Q: What does HSE06 hybrid DFT give for Ag2CoSn (space group P63/mmc) (remark: doubtful: the run may have ended in a false, metastable or unconverged electronic or spin state)?
A: The total magnetic moment per atom is 0.47 μB per atom.

Q: What does DFT (PBEsol) give for Ba3Mn2O5 (space group Immm) (on the lattice of Ba3Cu2O5)?
A: The total magnetic moment per atom is 0.69 μB per atom.

Task: estimate the DFT (PBEsol) result for Mn2RuAl3 (space group P4/mmm).
Answer: total magnetic moment per atom 0.70 μB per atom

Task: estimate the r2SCAN meta-GGA result for Co4Cu5 (space group I4/mmm) (on the lattice of Co4Pt5).
Answer: total magnetic moment per atom 0.88 μB per atom

Task: estimate the r²SCAN+rVV10 result for ZrMoTiTe6 (space group R3).
Answer: total magnetic moment per atom 0.23 μB per atom

Q: What does optB88-vdW give for FeNi3B2 (space group Fmm2) (remark: not the ground state)?
A: The total magnetic moment per atom is 0.36 μB per atom.

Task: estimate the rVV10 result for MnSeF (space group P3m1) (+1.5% shear strain between [11-20] and [1-100]).
Answer: total magnetic moment per atom 1.33 μB per atom

Task: estimate the WC result for FeCo3Pt2 (space group P2/m).
Answer: total magnetic moment per atom 1.40 μB per atom

Q: What does DFT (PBEsol) give for Cu2Ge3O8 (space group C2/m) (remark: not the ground state; doubtful: two programs disagree under PBEsol)?
A: The total magnetic moment per atom is 0.15 μB per atom.

Q: What does LDA+SOC give for CrFeSe2 (space group P-4m2) (remark: not the ground state)?
A: The total magnetic moment per atom is 0.63 μB per atom.

Task: estimate the rVV10 result for Ti2V3S4Se6 (space group P3m1) (on the lattice of Ti2Sn3S4Se6).
Answer: total magnetic moment per atom 0.22 μB per atom

Q: What does DFT (PBEsol) give for NaRhF6 (space group R-3) (-2.4% biaxial strain in the (0001) plane, other dimensions held)?
A: The total magnetic moment per atom is 0.25 μB per atom.

Q: What does HSE06+D3(BJ) give for ordered VI0.25Br1.75 (space group P3m1) (remark: not the ground state)?
A: The total magnetic moment per atom is 1.00 μB per atom.

Task: estimate the DFT (PBEsol) result for MnGaGe (space group P4/nmm) (-3.6% biaxial strain in the (100) plane, other dimensions held).
Answer: total magnetic moment per atom 0.52 μB per atom
When unstrained MnGaGe (Cu2Sb type, P4/nmm) is measured, the saturation moment per atom is 0.553 μB.

Q: What does PBEsol+U give for europium dicarbide (space group I4/mmm) (+3% biaxial strain in the (001) plane) (remark: doubtful: the result may owe much to the strain of another method's geometry)?
A: The total magnetic moment per atom is 2.30 μB per atom.
As measured, unstrained EuC2 (C2/c) has a saturation moment per atom of 2.233 μB (ceramic, 2.5 K, vibrating sample magnetometry up to 14 T).

Task: estimate the LDA+U result for ZrVBr6 (space group P-31m) (at 4.5 GPa).
Answer: total magnetic moment per atom 0.00 μB per atom

Q: What does HSE06 hybrid DFT give for MnPtNi4 (space group Cmmm)?
A: The total magnetic moment per atom is 1.33 μB per atom.

Q: What does PBEsol+SOC give for Sc4FeRu3 (space group Im-3m)?
A: The total magnetic moment per atom is 0.21 μB per atom.

Q: What does r2SCAN meta-GGA give for MnRh2 (space group C2/m) (on the lattice of MnPd2)?
A: The total magnetic moment per atom is 1.26 μB per atom.

Task: estimate the DFT-LDA result for MoWOF8 (space group Cm).
Answer: total magnetic moment per atom 0.17 μB per atom

Q: What does HSE12 give for cubic double perovskite Sr2MnTeO6 (remark: not the ground state)?
A: The total magnetic moment per atom is 0.50 μB per atom.

Q: What does mBEEF give for molybdenum trichloride (space group R-3c) (remark: not the ground state)?
A: The total magnetic moment per atom is 0.75 μB per atom.

Task: estimate the r2SCAN meta-GGA result for KSmSe2 (space group R-3m).
Answer: total magnetic moment per atom 1.25 μB per atom

Task: estimate the PBEsol+SOC result for Cr6ZnSi (space group P4/mmm) (remark: doubtful).
Answer: total magnetic moment per atom 0.73 μB per atom